Simulation summary

When AlPt$_{3}$ [Pm$\bar{3}$m, no. 221] (+1.6% isotropic strain within the (110) plane) is calculated with HSE, the density of states within about 0.2 eV of the Fermi level is 0.555 states/eV per atom, the mean Fermi velocity is 4.589 10⁵ m/s, the energy relative to the unstrained cell is 8.973 meV/atom and the mean in-plane stress, positive in tension is 6.394 GPa. When MgSbSr [I4/mmm, no. 139] is calculated with r²SCAN, the lowest optical phonon at the zone centre (negative if imaginary) is 64.88 cm⁻¹. When Nb$_{2}$Re$_{3}$ [C2/m, no. 12] is calculated with mBEEF, the density of states within about 0.2 eV of the Fermi level is 0.737 states/eV per atom. We ran optB88-vdW on Ge$_{2}$La$_{2}$TaZr [Immm, no. 71] and found that its energy of formation is -0.55 eV/atom. We ran GGA-PBEsol on Hf3MoZr2C2N4 [Amm2] and found that its longitudinal speed of sound in a polycrystal is 6.806 km/s, its transverse speed of sound in a polycrystal is 3.958 km/s and its elastic Debye temperature is 577.8 K. When CrV$_{3}$Zr$_{2}$ [R$\bar{3}$m, no. 166] is calculated with HSE, the lowest optical phonon at the zone centre (negative if imaginary) is 164.7 cm⁻¹. When ordered Ga$_{0.25}$Al$_{0.75}$P$_{0.75}$Sb$_{0.25}$ [Amm2, no. 38] is calculated with PET-OMat-S (machine-learned potential), the volume is 22.9 Å³/atom. When AgBrI$_{5}$Na$_{2}$Y [P1, no. 1] is calculated with HSE (remark: doubtful: the cell and its end members may not have kept one structure), the energy of mixing from Na2YAgI6 and Na2YAgBr6 in the R3 structure is -5.791 meV/atom. We ran PET-MAD-S 1.6 (machine-learned potential) on C$_{2}$SiTa$_{2}$V [I4mm, no. 107] (remark: without LO-TO splitting) and found that its top optical phonon is 723 cm-1. When K$_{2}$O$_{5}$S$_{2}$ [P2$_{1}$/m, no. 11] is calculated with optB88-vdW, the theoretical band gap is 3.51 eV. We ran PBEsol+DMFT on α-BiFeO$_{3}$ (-1.5% uniaxial deformation along [0001], cell otherwise fixed) and found that its largest lasting moment of a d shell in the paramagnet is 4.681 μB and its largest instantaneous moment of a d shell is 4.710 μB. When OsTlOCl4 [C2/m] is calculated with HSE, the density of states within about 0.2 eV of the Fermi level is 0.300 states/eV per atom. When AcHgIO$_{6}$ [P312, no. 149] (+1.5% isotropic strain within the (0001) plane) is calculated with MACE-MPA-0 (machine-learned potential), the energy relative to the unstrained cell is 3.830 meV/atom and the mean in-plane stress, positive in tension is 2.502 GPa. When AuCu$_{2}$Hf$_{3}$In$_{3}$Pd$_{3}$ [Imm2, no. 44] is calculated with PET-OMAD-S (machine-learned potential), the volume is 17.0 Å³/atom. When AgCu [P4/nmm, no. 129] is calculated with optB86b-vdW, the energy of formation is 0.06 eV/atom. When CGe$_{3}$Sn$_{2}$ [Cm, no. 8] is calculated with PET-OMAD-S (machine-learned potential), the bulk modulus is 74 GPa. We ran HSE on Ce3InN [Pm-3m] (remark: doubtful) and found that its energy of formation is -1.43 eV/atom. We ran LDA on O$_{6}$SnSr$_{2}$Ti [I4/m, no. 87] (remark: doubtful: it includes the strain energy of another functional's geometry) and found that its energy of mixing from SrTiO3 and SrSnO3 in the I4/mcm structure is 4.255 meV/atom. When InTe$_{2}$Y [R3m, no. 160] is calculated with MACE-MPA-0 (machine-learned potential), the volume is 34.9 Å³/atom. We ran LDA on CrB-type BNi and found that its density of states within about 0.2 eV of the Fermi level is 0.270 states/eV per atom and its mean Fermi velocity is 4.939 10⁵ m/s. When ordered Si$_{0.5}$Ge$_{0.5}$ [Fmmm, no. 69] (-1% isotropic strain within the (001) plane) is calculated with r²SCAN, the energy relative to the unstrained cell is 2.337 meV/atom and the mean in-plane stress, positive in tension is -1.593 GPa. As measured, unstrained Si2V (P6422) has a volume of 12.82 Å³/atom (diffraction). When C40 Si$_{2}$V (+2% isotropic strain within the (11$\bar{2}$0) plane) is calculated with GGA-PBEsol, the volume is 12.9 Å³/atom. We ran AM05 on AlCuIrTi [F$\bar{4}$3m, no. 216] and found that its volume is 13.7 Å³/atom. We ran GGA-PBEsol on Al$_{5}$As$_{6}$In [P$\bar{3}$1m, no. 162] (-3% uniaxial deformation along [1$\bar{1}$00], cell otherwise fixed) (remark: without LO-TO splitting) and found that its top optical phonon is 328 cm-1.